Crystal & Space group & Method & Result & lab value \\
\hline
Ni3P & I-4 & revPBE & isotropic shear modulus 54.4 GPa; tensile modulus (isotropic) 149 GPa; polycrystalline Poisson's ratio ν 0.370; C11 246 GPa; C12 169 GPa; C13 156 GPa & - \\
chalcopyrite GaCuSe2 & No. 122 & HSE & isotropic shear modulus 31.2 GPa; tensile modulus (isotropic) 80.8 GPa; polycrystalline Poisson's ratio ν 0.294; C11 90.9 GPa; C12 50.9 GPa; C13 52.9 GPa & - \\
matlockite-type SrClF & - & revPBE & isotropic shear modulus 18.9 GPa; tensile modulus (isotropic) 49.0 GPa; polycrystalline Poisson's ratio ν 0.295; C11 71.4 GPa; C12 21.4 GPa; C13 31.0 GPa & C11 = 93.8 GPa (ultrasonic and Brillouin scattering), C12 = 29.6 GPa (ultrasonic and Brillouin scattering) \\
rocksalt SrTe & - & GGA-PBEsol & isotropic shear modulus 21.9 GPa; tensile modulus (isotropic) 54.6 GPa; polycrystalline Poisson's ratio ν 0.246; C11 86.6 GPa; C12 10.5 GPa; C13 10.5 GPa & - \\
NaMnF3 & Pnma & MS2 & isotropic shear modulus 26.7 GPa; tensile modulus (isotropic) 70.7 GPa; polycrystalline Poisson's ratio ν 0.322; C11 121 GPa; C12 45.2 GPa; C13 54.9 GPa & - \\
rock-salt EuSe & Fm-3m & revPBE & isotropic shear modulus 29.4 GPa; tensile modulus (isotropic) 70.4 GPa; polycrystalline Poisson's ratio ν 0.199; C11 98.8 GPa; C12 9.1 GPa; C13 9.1 GPa & C11 = 116 GPa (cubic, 77 K), C12 = 12 GPa (cubic, 77 K) \\
Au & - & HSE & isotropic shear modulus 23.4 GPa; tensile modulus (isotropic) 66.8 GPa; polycrystalline Poisson's ratio ν 0.425; C11 165 GPa; C12 139 GPa; C13 139 GPa & shear modulus = 27.5 GPa, Young's modulus = 79 GPa (fcc, 293 K, annealed), Poisson's ratio = 0.44 (293 K), C11 = 192.3 GPa (single crystal, 300 K, adiabatic), C12 = 163 GPa (fcc, 298 K) \\
body-centered orthorhombic BeH2 & - & SCAN & isotropic shear modulus 26.2 GPa; tensile modulus (isotropic) 59.5 GPa; polycrystalline Poisson's ratio ν 0.134; C11 50.1 GPa; C12 2.5 GPa; C13 2.9 GPa & - \\
scheelite-type MoCaO4 & No. 88 & MS2 & isotropic shear modulus 38.5 GPa; tensile modulus (isotropic) 99.9 GPa; polycrystalline Poisson's ratio ν 0.296; C11 146 GPa; C12 63.7 GPa; C13 48.8 GPa & shear modulus = 40 GPa, Young's modulus = 103 GPa, Poisson's ratio = 0.286 (tetragonal, single crystal, 298 K, Hill average of single-crystal constants, adiabatic, ultrasonic pulse), C11 = 144 GPa (single crystal, 293 K), C12 = 65 GPa (powellite, single crystal, 298 K), C13 = 46.6 GPa (tetragonal, single crystal, 298 K) \\
C15 Cr2Nb & No. 227 & SCAN & isotropic shear modulus 53.1 GPa; tensile modulus (isotropic) 149 GPa; polycrystalline Poisson's ratio ν 0.400; C11 300 GPa; C12 222 GPa; C13 222 GPa & shear modulus = 81.7 GPa (experiment quoted from Thoma et al. 1997), Young's modulus = 220 GPa (Laves), Poisson's ratio = 0.34 (experiment quoted from Chu et al. 1995) \\
cubic SrF2 & Fm-3m & GGA-PBE & isotropic shear modulus 31.7 GPa; tensile modulus (isotropic) 81.8 GPa; polycrystalline Poisson's ratio ν 0.289; C11 116 GPa; C12 39.1 GPa; C13 39.1 GPa & shear modulus = 35 GPa (cubic, 293 K, polycrystal average from single-crystal data), Young's modulus = 89 GPa, Poisson's ratio = 0.29, C11 = 124 GPa (cubic, single crystal, 298 K), C12 = 45 GPa (cubic, single crystal, 298 K) \\
CaO & - & GGA-PBE & isotropic shear modulus 74.2 GPa; tensile modulus (isotropic) 180 GPa; polycrystalline Poisson's ratio ν 0.215; C11 201 GPa; C12 57.5 GPa; C13 57.5 GPa & shear modulus = 74 GPa (rock salt, 273 K, Hill average of single-crystal constants, ultrasonic pulse), Young's modulus = 200 GPa (ceramic), Poisson's ratio = 0.21 (lime), C11 = 222 GPa (298 K), C12 = 62 GPa (200 K) \\
Ca4GdO10B3 & No. 8 & GGA-PBEsol & isotropic shear modulus 42.0 GPa; tensile modulus (isotropic) 111 GPa; polycrystalline Poisson's ratio ν 0.323; C11 168 GPa; C12 67.8 GPa; C13 82.6 GPa & - \\
spinel Co3O4 & - & r2SCAN+rVV10 & isotropic shear modulus 88.1 GPa; tensile modulus (isotropic) 235 GPa; polycrystalline Poisson's ratio ν 0.334; C11 322 GPa; C12 193 GPa; C13 193 GPa & shear modulus = 83.7 GPa (polycrystal, 295 K, resonant ultrasound spectroscopy), Young's modulus = 219 GPa (polycrystal, 295 K, resonant ultrasound spectroscopy), Poisson's ratio = 0.308 (polycrystal, 295 K, resonant ultrasound spectroscopy) \\
WMnO4 & No. 13 & revPBE & isotropic shear modulus 37.4 GPa; tensile modulus (isotropic) 100 GPa; polycrystalline Poisson's ratio ν 0.338; C11 168 GPa; C12 57.2 GPa; C13 84.1 GPa & - \\
half-Heusler SnNiZr & No. 216 & GGA-PBEsol & isotropic shear modulus 80.0 GPa; tensile modulus (isotropic) 200 GPa; polycrystalline Poisson's ratio ν 0.253; C11 259 GPa; C12 73.3 GPa; C13 73.3 GPa & shear modulus = 75.1 GPa (half-Heusler, isotropic polycrystal, printed as c44, RUS), Young's modulus = 187.7 GPa (half-Heusler, polycrystal, RUS), Poisson's ratio = 0.262 (half-Heusler, polycrystal, PECS sintered) \\
Cr3Si & Pm-3n & revTPSS & isotropic shear modulus 172 GPa; tensile modulus (isotropic) 425 GPa; polycrystalline Poisson's ratio ν 0.238; C11 536 GPa; C12 137 GPa; C13 137 GPa & shear modulus = 137 GPa, Young's modulus = 351 GPa, Poisson's ratio = 0.286, C11 = 415.5 GPa (single crystal, ultrasonic wave speeds), C12 = 98.7 GPa \\
skutterudite CoAs3 & - & r²SCAN & isotropic shear modulus 97.0 GPa; tensile modulus (isotropic) 231 GPa; polycrystalline Poisson's ratio ν 0.189; C11 270 GPa; C12 50.2 GPa; C13 50.2 GPa & - \\
rocksalt MgS & - & LDA & isotropic shear modulus 58.4 GPa; tensile modulus (isotropic) 142 GPa; polycrystalline Poisson's ratio ν 0.216; C11 164 GPa; C12 43.0 GPa; C13 43.0 GPa & - \\
211 MAX phase AlTi2C & - & HSE & isotropic shear modulus 130 GPa; tensile modulus (isotropic) 304 GPa; polycrystalline Poisson's ratio ν 0.167; C11 344 GPa; C12 68.5 GPa; C13 60.5 GPa & shear modulus = 118.8 GPa (300 K, resonant ultrasound spectroscopy), Young's modulus = 277 GPa (MAX phase), Poisson's ratio = 0.19 (polycrystal, ultrasonic speeds of sound) \\
KCN & Pmmn & LAK & isotropic shear modulus 7.00 GPa; tensile modulus (isotropic) 18.8 GPa; polycrystalline Poisson's ratio ν 0.345 & - \\
hercynite (Al2FeO4) & - & BEEF-vdW & isotropic shear modulus 79.1 GPa; tensile modulus (isotropic) 208 GPa; polycrystalline Poisson's ratio ν 0.312; C11 248 GPa; C12 151 GPa; C13 151 GPa & shear modulus = 84.5 GPa (hercynite, spinel, single crystal, 298 K), Poisson's ratio = 0.324 (spinel, 298 K, Hill average from single-crystal constants, ultrasonic pulse), C11 = 266 GPa (hercynite, spinel, single crystal, 298 K), C12 = 182.5 GPa (single crystal, MHz ultrasonics) \\
cubic TiEuO3 & - & LDA & isotropic shear modulus 114 GPa; tensile modulus (isotropic) 290 GPa; polycrystalline Poisson's ratio ν 0.271; C11 403 GPa; C12 115 GPa; C13 115 GPa & Young's modulus = 280 GPa (from the resonant ultrasound elastic moduli of Li et al.), C11 = 307.2 GPa (cubic perovskite, single crystal, 288 K, resonant ultrasound spectroscopy), C12 = 107.1 GPa (at 288 K, by resonant ultrasound spectroscopy, on a single crystal) \\
cohenite (Fe3C) & - & revPBE+D3 & isotropic shear modulus 86.8 GPa; tensile modulus (isotropic) 231 GPa; polycrystalline Poisson's ratio ν 0.330; C11 386 GPa; C12 167 GPa; C13 138 GPa & shear modulus = 74 GPa (laser ultrasonics at room temperature), Young's modulus = 196 GPa (cementite, polycrystal), Poisson's ratio = 0.361 (cementite) \\